platinum [Fm-3m, cubic]
functional: rev-vdW-DF2
cell volume per atom: 15 Å3/atom
experiment: volume 15.09 Å³/atom (diffraction)

magnesium germanium nitride (11-20) surface [P3m1, trigonal], 4.9 Å thick
functional: PBE+D3(BJ)
calculated direct band gap: 0.760 eV
experiment: MgGeN2 (Pna21): band gap 4.28 eV (film, optical transmittance)

2H-aluminum phosphide (11-20) surface, 7.8 Å thick
functional: hybrid DFT (HSE06)
E_vac − E_VBM: 6.4 eV

TiTaNi4 [F-43m]
functional: DFT-PBE
near-Fermi-level density of states (DOS, window half-width ≈ 0.4 eV): 1.291 states/eV per atom
degree of spin polarisation around EF: 7.81 %
largest on-site spin moment: 0.236 μ_B

HgCdSeTe (11-20) surface [P3m1, trigonal], 9.1 Å thick
functional: HSEsol
EA: 4.1 eV

Cs2Pd2PtS4 [Fmmm]
functional: DFT-PBEsol
cell volume per atom: 26 Å3/atom

wurtzite silicon carbide (10-10) surface, H-terminated 16.0 Å slab
functional: HSE06@PBE
EA: 2.0 eV

palladium, thin film exposing the (111) face, thickness ≈ 11 Å
functional: MS2
work function φ: 5.2 eV

rhombohedral bismuth ferrite
functional: DFT-PBEsol
largest on-site spin moment: 3.633 μ_B
experiment: ordered moment 4.11 μB (rhombohedrally distorted perovskite, single crystal, for Fe)

Nowotny–Juza MgLiAs (110) surface, 4.4 Å thick
functional: HSE06@PBE
EA: 2.7 eV

WNbSe4 [P-6m2, hexagonal], neutral point defect H_i, 24-atom supercell, elemental reference states
functional: optB88-vdW
remark: doubtful: it includes the strain energy of another functional's geometry
formation energy E_f: -0.6 eV

AgMo (010) surface [P2_1/m, monoclinic], 12.3 Å thick
functional: DFT-PBEsol
mean nearest-neighbour distance: 2.544 Å
film thickness measured between the outermost atomic centers: 10.50 Å
separation of the closest pair of atoms: 2.341 Å

fluorite cadmium fluoride [Fm-3m, cubic], neutral point defect F_i, 24-atom simulation cell
functional: hybrid DFT (HSE06)
calculated largest spacing between adjacent energy levels near the Fermi level: 3.812 eV
calculated E_LUMO − E_HOMO: 1.018 eV
cell spin magnetic moment: 1 μ_B
largest on-site spin moment: 0.649 μ_B
experiment: undoped CdF2 (Fm-3m): band gap 7.8 eV (an indirect gap, at an unstated temperature)

BaLaGaO4 [I4mm], (100) surface, 9.9 Å film
functional: optB88-vdW
E_vac − E_VBM: 4.4 eV

GeSi4C [P3m1, trigonal], neutral point defect C_i, 24-atom supercell, elemental reference states
functional: DFT-PBEsol
formation energy E_f: 2.5 eV

Al2GaPAs2 (11-20) surface [P3m1, trigonal], 5.9 Å thick
functional: PBE+D3(BJ)
E_vac − E_VBM: 5.3 eV